r2SCAN+rVV10 gives RbBa₂LuS₄ (space group #65) an average volume per atom of 29.3 Å3/atom.

DFT-HSE06 gives Li2GeTeO6 (space group R3) an average volume per atom of 9.3 Å3/atom.

DFT-HSE06 predicts that NaCuO₂ (space group #12) has an average volume per atom of 11.6 Å3/atom. Measurements on NaCuO2 (C2/m) find a volume of 11.45 Å³/atom (diffraction).

DFT-HSE06 predicts that Sr₂ZnTeO₆ (space group #12) has an average volume per atom of 12.6 Å3/atom.